DFT results

crystal  symmetry  case  theory  remark  result  expt.
Sn3CuO4  #99  In substituting for Cu (InCu), 1-in-4 replacement  AM05  -  DOS near E_F (about ±0.4 eV) 0.191 states/eV per atom  -
rock-salt tin(II) selenide  #225  (001) face, 14.9 Å slab  PET-MAD-S 1.6 (machine-learned potential)  -  surface energy σ 0.2 J/m2  -
AgCu2Sn  #187  (11-20) face, 4.1 Å slab  rev-vdW-DF2  doubtful  work function 4.5 eV  -
Hf2Ti2NbN5  #44  -  SevenNet-0 (machine-learned potential)  -  V/N 11 Å3/atom  -
GaAl2N3  #8  Ti substituting for Ga (TiGa) (site 2 of 2), 1-in-6 replacement  GGA-PBE  -  computed largest E_g near the Fermi energy 3.274 eV; computed energy gap between occupied and unoccupied states 0.000 eV  GaAl2N3 (alloy, P63mc): band gap 4.87 eV (film, optical transmittance and reflectance)
Cd4Se2TeS  #6  -  DFT-LDA  -  computed electronic band gap 0.0 eV  -
MoSSe  #164  2D slab, 1L  DFT-LDA  doubtful  E_vac − E_VBM 5.4 eV  -
β-TaNO  P21/c  -  PET-OMat-S+D3(BJ) (machine-learned potential)  -  V/N 11 Å3/atom  volume 10.66 Å³/atom (diffraction)
HfNi3  R-3m  (0001) surface, 19.0 Å film  SevenNet-0 (machine-learned potential)  -  surface energy σ 1.8 J/m2  -
PdNi  #166  (11-20) face, 8.0 Å slab  EAM (force field)  -  surface energy σ 1.8 J/m2  -
ZrTiO4  P21/m  neutral O vacancy (site 1 of 4), 24-atom cell, from the pure elements  MACE-MPA-0 (machine-learned potential)  -  defect formation enthalpy ΔH_f 6.0 eV  -
ordered GaP0.5Sb0.5  #166  (11-20) face, 7.4 Å slab  GGA-PBE  -  surface energy σ 0.5 J/m2  -
lonsdaleite (carbon)  #194  (0001) face, 8.3-Å-thick slab passivated with hydrogen  HSE06@PBE  -  E_vac − E_VBM 3.9 eV  -
ordered GaSe0.75S0.25  #156  -  HSE06@PBE  -  computed largest E_g near the Fermi energy 1.624 eV; computed energy gap between occupied and unoccupied states 1.624 eV  -
ordered Sn0.05Ge0.05Si0.9  #8  -  GGA-PBEsol  -  formation energy from the elements 0.0 eV/atom  -
H2ZnO2  P-3m1  sheet, 3 layers  revPBE+D3(BJ)  -  computed lowest direct band-gap energy E_dir 2.628 eV  -
B1 sodium bromide  -  (110) face, 10.6 Å slab  PBE+D4  -  E_vac − E_VBM 5.9 eV  -
hcp elemental lead  -  (0001) face, 17.5 Å slab  optB88-vdW  -  DOS near E_F (about ±0.2 eV) 0.532 states/eV per atom  -
KRbSn2O3  #166  Sb substituting for Sn (SbSn), 1-in-8 replacement  PET-OMat-S (machine-learned potential)  -  substitution energy 0.7 eV  -
Hf2ZrTiNb2N6  #5  -  PET-OMAD-S (machine-learned potential)  -  V/N 11 Å3/atom  -
RuFe2  #69  (100) face, 7.2 Å slab  GGA-PBE  -  mean nearest-neighbour distance 2.422 Å; slab thickness d between the centres of the outermost atoms 5.525 Å; smallest interatomic separation 2.379 Å  -
HfZrTiSe6  #149  2D slab, 2-layer  PBE+D3(BJ)  -  energy of cleavage 0.5 J/m2  -
ordered AlSb0.5As0.5  #115  -  HSE  -  computed largest E_g near the Fermi energy 1.316 eV; computed energy gap between occupied and unoccupied states 1.316 eV  -
ordered Si0.5Ge0.25Sn0.25  #160  -  GGA-PBEsol  -  DOS near E_F (about ±0.4 eV) 0.101 states/eV per atom  -